{"formula": "Sc4InN5", "sg": "R-3m", "xc": "PBEsol", "computed lowest direct bandgap [eV]": 1.329}
{"formula": "RhPt", "sg": "R-3m", "case": "shear strain of +3.6% between the [1-100] and [11-20] directions", "xc": "PET-OMAD-S (machine-learned potential)", "frequency of the lowest Γ-point optical mode (negative values denote imaginary frequencies) [cm⁻¹]": 123.1}
{"formula": "rock-salt yttrium monosulfide", "case": "at a pressure of 3 GPa", "xc": "PBEsol", "a-axis length [Å]": 5.408, "density ρ [g/cm3]": 5.079, "mean NN distance [Å]": 2.704, "shortest S–neighbor distance in the first coordination shell [Å]": 2.704, "maximum distance from S to its first-shell neighbors [Å]": 2.704, "ΔV/V [%]": -2.695, "expt.": "YS (Fm-3m) at ambient pressure: a = 5.466 Å, density 4.95 g/cm³"}
{"formula": "rock-salt zirconium nitride", "sg": "Fm-3m", "xc": "r2SCAN", "cell volume per atom [Å³/atom]": 12, "expt.": "volume 11.99 Å³/atom (diffraction)"}
{"formula": "2H-zinc selenide", "case": "ε_biax = +1.5% in the (0001) plane", "xc": "Stillinger-Weber (force field)", "cell volume per atom [Å³/atom]": 23, "expt.": "unstrained ZnSe (P63mc): volume 22.39 Å³/atom (diffraction)"}
{"formula": "WNb2ReS8", "sg": "Pmm2", "case": "ε_biax = -2% in the (001) plane", "xc": "rev-vdW-DF2", "DOS near EF (about ±0.4 eV) [states/eV per atom]": 0.281, "energy difference ΔE with respect to the unstrained lattice [meV per atom]": 7.315, "mean in-plane stress (negative in compression) [GPa]": -3.118}
{"formula": "carbon", "sg": "Fd-3m", "xc": "LDA", "ν (Hill average)": 0.082, "Vickers hardness (empirical model) [GPa]": 80.63, "longitudinal wave velocity of the polycrystalline aggregate [km s⁻¹]": 18.18, "polycrystalline shear wave velocity [km s⁻¹]": 12.27, "θD^el [K]": 2242, "expt.": "Poisson's ratio 0.07 (diamond, 298 K), Knoop hardness 7000 kgf/mm² (diamond, 298 K), longitudinal speed of sound 18.3 km/s (diamond, average longitudinal velocity), transverse speed of sound 12.8 km/s (diamond), Debye temperature 2230 K (diamond, low-temperature value)"}
{"formula": "La2PtAlPb2", "sg": "Imm2", "xc": "PBE", "remark": "without LO-TO splitting", "ω_max(Γ) [cm⁻¹]": 296}
{"formula": "Cu2AgF4", "sg": "Cmmm", "xc": "PBE", "DOS near EF (about ±0.2 eV) [states/eV per atom]": 0.511, "degree of spin polarisation around EF [%]": -96.82, "largest on-site spin moment [Bohr magnetons]": 0.392}
{"formula": "FeB-type thorium monosilicide", "xc": "PBEsol", "computed bandgap [eV]": 0.0}
{"formula": "mercury telluride", "sg": "P3221", "case": "ε_biax = +0.75% in the (0001) plane", "xc": "PBEsol", "frequency of the lowest Γ-point optical mode (negative values denote imaginary frequencies) [cm⁻¹]": 21.54}
{"formula": "ferberite (iron tungstate)", "sg": "P2/c", "case": "uniaxial strain ∥ [001]: +1.6%", "xc": "PET-OMat-S (machine-learned potential)", "cell volume per atom [Å³/atom]": 12, "expt.": "unstrained FeWO4 (P2/c): volume 11.26 Å³/atom (diffraction)"}
{"formula": "ilmenite-type LiNbO3", "sg": "R-3", "xc": "PBEsol", "density ρ [g/cm3]": 4.456, "mean NN distance [Å]": 1.936, "a-axis length [Å]": 5.193, "cell parameter along the c axis [Å]": 14.16, "d_min(Nb–any atom) [Å]": 1.887, "expt.": "a = 5.212, c = 14.356 Å (diffraction); LiNbO3 (point group 3m, R3c): density 4.7 g/cm³ (single crystal)"}
{"formula": "YHg", "sg": "Pm-3m", "case": "+1% biaxial strain in the (001) plane", "xc": "vdW-DF-cx", "computed bandgap [eV]": 0.0}
{"formula": "BaSrTi2S6", "sg": "P-6m2", "xc": "PW91", "remark": "doubtful: it includes the strain energy of another functional's geometry", "formation energy per atom [eV per atom]": -1.6}
{"formula": "Cu2AlGaO4", "sg": "P-3m1", "xc": "r2SCAN", "formation energy per atom [eV per atom]": -1.9}